Computed values

When ScNb2B6 (No. 191) is calculated with GGA-PBEsol (remark: without LO-TO splitting), the highest optical phonon frequency at Γ is 833 cm^-1.
When Nb2Pb (No. 139) is calculated with GGA-PBEsol (remark: without LO-TO splitting), the highest optical phonon frequency at Γ is 205 cm^-1.
When Rb2TiCl4Br2 (I4/mmm) (+0.8% biaxial strain in the (001) plane) is calculated with r²SCAN (remark: without LO-TO splitting), the highest optical phonon frequency at Γ is 330 cm^-1.
When TiAuZnAl (No. 47) is calculated with GGA-PBEsol (remark: without LO-TO splitting), the highest optical phonon frequency at Γ is 335 cm^-1.
When AgIn3As2S2 (No. 115) is calculated with r²SCAN (remark: without LO-TO splitting), the highest optical phonon frequency at Γ is 288 cm^-1.
When Sc2SbAsO6 (No. 160) is calculated with r²SCAN (remark: without LO-TO splitting), the highest optical phonon frequency at Γ is 762 cm^-1.
When CsGaAsH (No. 156) is calculated with GGA-PBEsol (remark: without LO-TO splitting), the highest optical phonon frequency at Γ is 1617 cm^-1.
When HgBe3S2Se2 (Pmm2) is calculated with GGA-PBEsol (remark: without LO-TO splitting), the highest optical phonon frequency at Γ is 594 cm^-1.
We ran GGA-PBEsol on WMo2Al (No. 131) (remark: without LO-TO splitting) and found that its highest optical phonon frequency at Γ is 357 cm^-1.
We ran GGA-PBEsol on Ga5As2Sb3 (No. 44) (remark: without LO-TO splitting) and found that its highest optical phonon frequency at Γ is 250 cm^-1.
We ran GGA-PBEsol on Cd4SbAsBr2 (I-4) (on the lattice of Cd4SbAsI2) (remark: without LO-TO splitting) and found that its highest optical phonon frequency at Γ is 215 cm^-1.
When CsRbHCl (R3m) (+1.6% biaxial strain in the (0001) plane, other dimensions held) is calculated with HSE (remark: without LO-TO splitting), the highest optical phonon frequency at Γ is 520 cm^-1.
When beryllium selenide (BeSe) (No. 129) ([100] axis strained uniaxially by -1%) is calculated with PET-OMAD-S+D3(BJ) (machine-learned potential) (remark: without LO-TO splitting), the highest optical phonon frequency at Γ is 626 cm^-1. Experimentally, BeSe (F-43m) has a highest zone-centre phonon of 501 cm⁻¹ (film, Raman scattering).
When Sc2YGaN4 (No. 160) is calculated with PET-OMat-S (machine-learned potential) (remark: without LO-TO splitting), the highest optical phonon frequency at Γ is 622 cm^-1.
When CaMgPO4F (No. 15) (under +1.12% shear between [100] and [010]) is calculated with GGA-PBEsol (remark: without LO-TO splitting), the highest optical phonon frequency at Γ is 1044 cm^-1.
When ZrIrIn5 (No. 123) is calculated with GGA-PBEsol (remark: without LO-TO splitting), the highest optical phonon frequency at Γ is 193 cm^-1.
When Cd2Hg2SeS3 (No. 5) is calculated with Stillinger-Weber (force field) (remark: without LO-TO splitting), the highest optical phonon frequency at Γ is 361 cm^-1.
We ran PBEsol+D3 on SeOF2 (P21/m) (at 3 GPa) (remark: without LO-TO splitting) and found that its highest optical phonon frequency at Γ is 929 cm^-1.
We ran GGA-PBEsol on Fr2Mn2BrCl5 (No. 38) ([100] axis strained uniaxially by +0.8%) (remark: not the ground state; without LO-TO splitting) and found that its highest optical phonon frequency at Γ is 267 cm^-1.
When LiYS2 (No. 141) ((001) biaxial strain, ε = +1.6%) is calculated with r²SCAN (remark: without LO-TO splitting), the highest optical phonon frequency at Γ is 274 cm^-1.
We ran BLYP on ScO2 (C2/m) (remark: without LO-TO splitting) and found that its highest optical phonon frequency at Γ is 842 cm^-1.
When GaAl2P3 (Imm2) (+1% uniaxial strain along [100]) is calculated with GGA-PBEsol (remark: without LO-TO splitting), the highest optical phonon frequency at Γ is 438 cm^-1.
When B5P2AsSb2 (No. 160) is calculated with GGA-PBEsol (remark: without LO-TO splitting), the highest optical phonon frequency at Γ is 781 cm^-1.
When BaMg5P4 (No. 164) is calculated with SG4 (remark: without LO-TO splitting), the highest optical phonon frequency at Γ is 345 cm^-1.